Computed values

With r2SCAN+D3(BJ), we obtain for LiMg2Ag (Fm-3m, no. 225) an average DOS within approximately ±0.2 eV of the Fermi level of 0.315 states/eV per atom, a mean carrier speed at the Fermi energy of 11.06 10⁵ m/s, a Hill-averaged shear modulus GH of 30.93 GPa, a VRH Young's modulus of 77.33 GPa, a C11 of 72.32 GPa and a C12 of 41.20 GPa.
Calculations on ScGe2GaTe5 (P3m1, no. 156) with DFT (LDA) yield an average DOS within approximately ±0.2 eV of the Fermi level of 0.344 states/eV per atom.
With AM05, we obtain for ScAuZn (Cmcm, no. 63) (on the lattice of ScPdZn) an average DOS within approximately ±0.2 eV of the Fermi level of 0.420 states/eV per atom.
With DFT (LDA), we obtain for GeVCSn (P3m1, no. 156) an average DOS within approximately ±0.2 eV of the Fermi level of 0.617 states/eV per atom.
Calculations on PbGeCS (P3m1, no. 156) (-1.5% biaxial strain in the (0001) plane) with r2SCAN+D3(BJ) (remark: doubtful) yield an average DOS within approximately ±0.2 eV of the Fermi level of 0.072 states/eV per atom.
With PBE+D3(BJ), we obtain for indium phosphide (P-6m2, no. 187) an average DOS within approximately ±0.2 eV of the Fermi level of 0.504 states/eV per atom, a mean carrier speed at the Fermi energy of 8.284 10⁵ m/s and a ΔE relative to the WZ phase of 340.1 meV atom⁻¹.
Calculations on titanium nitride (+3% shear strain between [001] and [110]) with LDA (VWN) yield an average DOS within approximately ±0.2 eV of the Fermi level of 0.424 states/eV per atom and a mean carrier speed at the Fermi energy of 6.967 10⁵ m/s.
Calculations on La2AuZn (P4/mmm) (+2.4% biaxial strain in the (001) plane) with DFT-PBEsol yield an average DOS within approximately ±0.2 eV of the Fermi level of 0.984 states/eV per atom.
With rVV10, we obtain for AgAuTcCl6 (R3, no. 146) an average DOS within approximately ±0.2 eV of the Fermi level of 1.038 states/eV per atom.
Calculations on a two-dimensional crystal of NbWSe3S (+3.2% biaxial strain in its plane) with DFT-PBEsol yield an average DOS within approximately ±0.2 eV of the Fermi level of 0.509 states/eV per atom, a strain energy of 25.36 meV atom⁻¹ and a mean in-plane 2D stress (positive = tensile) of 3.942 N/m.
Calculations on cubic perovskite BaMoO3 (Pm-3m, no. 221) (+2% biaxial strain in the (110) plane, other dimensions held) with rev-vdW-DF2 (remark: doubtful: the k-mesh, or the interpolation on it, may be too coarse) yield an average DOS within approximately ±0.2 eV of the Fermi level of 0.421 states/eV per atom.
With DFT-PBE, we obtain for a two-dimensional crystal of HfTaS2Se2 an average DOS within approximately ±0.2 eV of the Fermi level of 0.352 states/eV per atom.
With revPBE, we obtain for GaVCSn (P3m1, no. 156) an average DOS within approximately ±0.2 eV of the Fermi level of 0.564 states/eV per atom, a mean carrier speed at the Fermi energy of 2.922 10⁵ m/s, a spin polarization P close to the Fermi level of 24.38 % and a maximum local spin moment of 0.415 μB.
Calculations on Nb2SSe2Te (P3m1) with PBE+D3(BJ) yield an average DOS within approximately ±0.2 eV of the Fermi level of 0.962 states/eV per atom.
With DFT-PBE, we obtain for a two-dimensional crystal of Ca2FeO3Cl (+2% biaxial strain in its plane) (remark: doubtful) an average DOS within approximately ±0.2 eV of the Fermi level of 0.277 states/eV per atom, a spin polarization P close to the Fermi level of -65.31 % and a strain energy of 6.695 meV atom⁻¹.
Calculations on B33 HfNi (Cmcm, no. 63) with DFT-r2SCAN yield an average DOS within approximately ±0.2 eV of the Fermi level of 0.572 states/eV per atom, a mean carrier speed at the Fermi energy of 3.688 10⁵ m/s and a melting temperature Tm of 1706 K. Experiment gives HfNi (phase not stated) a melting point of 1803 K (congruent).
With DFT (LDA), we obtain for CoSnS3 (R3c, no. 161) (spins alternating (0001) planes) an average DOS within approximately ±0.2 eV of the Fermi level of 0.536 states/eV per atom and a maximum local spin moment of 0.000 μB.
Calculations on gold with DFT-PBEsol yield an average DOS within approximately ±0.2 eV of the Fermi level of 0.285 states/eV per atom, a mean carrier speed at the Fermi energy of 13.35 10⁵ m/s, a Hill-averaged shear modulus GH of 23.39 GPa, a VRH Young's modulus of 67.18 GPa, a C11 of 192.0 GPa and a C12 of 165.9 GPa. In the lab, it shows a shear modulus of 28.5 GPa (polycrystal, hard-drawn), a Young's modulus of 79 GPa, a C11 of 186 GPa (single crystal, 298 K, adiabatic) and a C12 of 157 GPa (fcc).
With DFT-PBEsol, we obtain for WVCN (P2/m, no. 10) an average DOS within approximately ±0.2 eV of the Fermi level of 0.320 states/eV per atom.
With DFT-PBEsol, we obtain for CoPt2Cu (P-6m2, no. 187) an average DOS within approximately ±0.2 eV of the Fermi level of 0.959 states/eV per atom, a mean carrier speed at the Fermi energy of 3.751 10⁵ m/s, a spin polarization P close to the Fermi level of -60.28 % and a maximum local spin moment of 1.977 μB.
With DFT-PBEsol, we obtain for GeSi3C3Sn (R3m, no. 160) (+0.5% uniaxial strain along [1-100]) an average DOS within approximately ±0.2 eV of the Fermi level of 0.139 states/eV per atom, a strain energy of 0.252 meV atom⁻¹ and a uniaxial stress (tension positive) of 1.215 GPa.
Calculations on ordered W0.25Mo0.75 (P2/m, no. 10) (-3% biaxial strain in the (001) plane) with BLYP yield an average DOS within approximately ±0.2 eV of the Fermi level of 0.625 states/eV per atom.
Calculations on GeSn2C2 (R3m, no. 160) with rev-vdW-DF2 yield an average DOS within approximately ±0.2 eV of the Fermi level of 0.336 states/eV per atom.
With DFT-PBEsol, we obtain for Ga3NPAs (P3m1, no. 156) an average DOS within approximately ±0.2 eV of the Fermi level of 0.090 states/eV per atom.